Computed values

MnCoGa₂ [P4/mmm] | r2SCAN | volume 13.1 A^3/atom [experimental value: MnCoGa2 (Fm-3m): volume = 12.47 Å³/atom (diffraction)]
C₁₉H₁₃BrO₃S [P1̄] | r2SCAN+rVV10 | main component Vzz of the EFG tensor at S 1.15 ×10²¹ V/m² | electric field gradient asymmetry η at the sulfur nucleus 0.58 | magnitude of CQ(S) 1.93 MHz | highest pure quadrupole resonance frequency of sulfur 1.02 MHz | main component Vzz of the EFG tensor at Br 71.7 ×10²¹ V/m² | electric field gradient asymmetry η at the bromine nucleus 0.10
Co₇Pt₆ [R3̄m] | r2SCAN | 3d-projected electron count per Co site in the occupied bands 7.7 | centre of gravity of the occupied Co 3d states with respect to the Fermi energy -3.28 eV | 5d-projected electron count per Pt site in the occupied bands 9.0 | centre of gravity of the occupied Pt 5d states with respect to the Fermi energy -3.67 eV
BaMnBr₅ [C2/c] | HSE06 | calculated band gap Eg 1.36 eV
LaNiGe₂ [Cmmm] | r2SCAN | average La Bader charge 1.50 e | average Ni Bader charge -0.34 e | average Ge Bader charge -0.58 e
CuPt₄S₈ [R3̄m] | r2SCAN | E_form -0.37 eV/atom
C₉H₁₀O₃ [P2₁] | r2SCAN+rVV10 | bandgap pressure coefficient αP -132 meV/GPa | calculated band-gap deformation potential dE_g/d ln V 1.59 eV | calculated direct band gap deformation potential ∂Eg,dir/∂ln V 1.46 eV | inverse volume compressibility 12.1 GPa
Y₄ScAg₅ [P4/mmm] | r2SCAN | width of the energy range where the principal components of Re ε differ in sign 0.00 eV | interband ε2 averaged over 800–2500 nm 28
ZnInAsTe [R3m] | r2SCAN+rVV10 | elastic shear modulus 26.0 GPa | Young modulus 67.5 GPa | Poisson's ratio 0.30 | volumetric mass density 5.64 g cm⁻³ | inverse volume compressibility 55.6 GPa | universal elastic anisotropy index 0.72
C₂₆H₂₈CoN₆O₈ [P1̄] | r2SCAN+rVV10 | magnetic moment at the Co site 2.59 μB
pyroxmangite (MnSiO₃) [P1̄] | r2SCAN+U | relative change in magnetic moment per unit volumetric strain, (dM/M)/(dV/V) 0.05 | inverse volume compressibility 96.6 GPa [experimental value: MnSiO3 (clinopyroxene P21/c): bulk modulus = 102 GPa]
PbCo(SeO₄)₂ [C2/m] | r2SCAN+U | magnitude of ms(Co) with SOC 2.60 μB
Rb₂Tl₂Te₂Se [C2/m] | r2SCAN+rVV10 | density of states at the Fermi level 0.032 per eV per atom
Li₈CeO₆ [R3̄] | r2SCAN with spin–orbit coupling | r2SCAN+SOC band gap 2.77 eV
Nb₂Mo [I4/mmm] | r2SCAN | elastic shear modulus 53.9 GPa | Young modulus 148 GPa | Poisson's ratio 0.38 | volumetric mass density 9.11 g cm⁻³ | inverse volume compressibility 203 GPa | universal elastic anisotropy index 1.6
Yb₃Ir₃Ga₈ [Immm] | r2SCAN | second-order elastic constant C44 40.6 GPa | second-order elastic constant C55 74.4 GPa | second-order elastic constant C66 48.9 GPa